{"compound": "delta-titanium hydride", "space_group": "#225", "method": "WC", "mean carrier speed at the Fermi energy [10⁵ m/s]": 1.946}
{"compound": "AlB2-type yttrium diboride", "space_group": "#191", "method": "DFT-PBEsol", "remark": "without LO-TO splitting", "highest Γ-point phonon frequency [1/cm]": 624}
{"compound": "GaAl2N3", "space_group": "#164", "system": "+2.4% biaxial strain in the (0001) plane, other dimensions held", "method": "DFT (LDA)", "calculated E_gap [eV]": 1.49, "experimental value": "GaAl2N3 (alloy, P63mc): band gap = 4.87 eV (film, optical transmittance and reflectance)"}
{"compound": "Pt3Zn3Sn2", "space_group": "#25", "system": "+2% uniaxial strain along [100]", "method": "DFT-r2SCAN", "cell volume per atom [A^3/atom]": 16.7}